HSE06 run on rhombohedral GaTiBr6 in #148 finished: volume = 27.5 Å³/atom
PBEsol run on monoclinic HgN2 in #12 finished: volume = 25.5 Å³/atom
rVV10 run on orthorhombic C6H4ClN3 in #43 finished: volume = 11.2 Å³/atom; vs measured: volume = 11.94 Å³/atom (293 K, diffraction)
CHGNet 0.3.0 (machine-learned potential) run on triclinic ordered PtSe0.125S0.875 in #1, -1.6% axial strain in the [010] direction finished: volume = 17.9 Å³/atom